Compound  Space group  Case  Method  Remark  Computed bandgap energy [eV]  lab value
In2CoAu3Sn3  P3m1  -  DFT-HSE06  not the ground state  0.00  -
InSe (indium(II) selenide)  -  2D sheet  LDA (VWN)  -  1.36  -
gamma-elemental nitrogen  -  -  sX-LDA  -  8.79  N2 (Pa-3): optical gap = 8.5 eV (film, 6 K, VUV absorption)
Al7Sb5As2  R3m, #160  -  Hartree-Fock  -  6.54  -